{"compound": "Hf2PS", "space_group": "P-6m2", "method": "r²SCAN", "density [g/cm³]": 9.82, "energy above competing phases [meV/atom]": 93, "cohesive energy [eV/atom]": 6.24, "states at Fermi level [per eV per atom]": 0.66}
{"compound": "Ga(NH3)H3", "space_group": "R3m", "method": "r2SCAN+rVV10", "volume [Å³ per atom]": 10}
{"compound": "YCCl", "space_group": "C2/m", "method": "r2SCAN+rVV10, for the best-conducting or the mean polarisation", "energy of the lowest plasmon for the best-conducting or the mean polarisation [eV]": 2.55}
{"compound": "C15 LaRu2", "space_group": "Fd-3m", "method": "r²SCAN", "volume [Å³ per atom]": 19, "lab value": "volume = 19.49 Å³/atom (diffraction)"}